First-principles data

A 2D slab of beta-InSe (1-layer-thick film) was studied in r2SCAN+D3(BJ)-ATM+SOC, where its CBM depth below vacuum equals 4.20 eV. As measured, InSe (layered, R3m) has an electron affinity of 4.45 eV (few layers).
Within DFT-PBE, a 2D slab of In3AlGa2Se6 (remark: doubtful) is found to have an E_vac − E_VBM of 5.73 eV.
Within DFT-PBE, the CdPdO2 (110) surface (space group Pmna, orthorhombic) (7.0 Å thick film) is found to have an E_vac − E_VBM of 5.22 eV.
A 2D slab of BiSbTe3 (space group R3m, rhombohedral) (thickness of 2 layers) was studied in PBE0@PBE (remark: doubtful), where its E_vac − E_VBM equals 5.08 eV.
SnGeO4 (space group C2, monoclinic) was studied in DFT-PBEsol, where its mean atomic volume equals 18.6 Å3/atom.
the α-KHF2 (100) surface (space group I4/mcm, tetragonal) (11.2 Å thick film) was studied in DFT-r2SCAN, where its surface formation energy equals 0.29 J/m2.
GeSiO4 (space group I41md) was studied in rigid-ion Morse (force field), where its mean atomic volume equals 8.9 Å3/atom.
The (001) surface of Mg3Zn2O5 (space group Immm) (22.5 Å film) was studied in DFT-PBEsol, where its surface formation energy equals 2.17 J/m2.
Within DFT-PBEsol, the TaNb3O8 (100) surface (space group Cmmm, orthorhombic) (10.4 Å thick film) is found to have a mean nearest-neighbour distance of 1.953 Å, a film thickness t from the outermost nuclear positions of 9.632 Å and a minimum nearest-neighbour distance of 1.859 Å.
A neutral indium antisite on the gallium site (In_Ga) in In2GaAlN4 (space group Pm, monoclinic) (pure-element reservoirs, 32-atom supercell) was studied in MACE-MPA-0 (machine-learned potential), where its formation energy equals 1.31 eV.
A sheet of Sn3ZnO4 (space group Pmm2) (1 layer) was studied in HSE06@PBE (remark: doubtful), where its CBM depth below vacuum equals 2.16 eV.
Within LAK, the GaAlPSb (11-20) surface (space group P3m1, trigonal) (8.2 Å thick film) (remark: doubtful: it includes the strain energy of another functional's geometry) is found to have a surface formation energy of 0.47 J/m2.
Ga substituting for Al in CoAlO3 (space group R-3) (1 in 8) was studied in PET-OMAD-S (machine-learned potential), where its energy of substitution equals 2.95 eV.
Within DFT-PBEsol, Bi2TaNbO8 (space group Pm, monoclinic) is found to have a mean atomic volume of 13.9 Å3/atom.
the δ-AuSn (11-20) surface (8.6 Å thick film) was studied in PW91 (remark: doubtful: it includes the strain energy of another functional's geometry), where its surface formation energy equals 0.55 J/m2.
Within MACE-MPA-0 (machine-learned potential), Sc3Zr3FeTe2 (space group Amm2) is found to have a bulk modulus B0 of 75 GPa.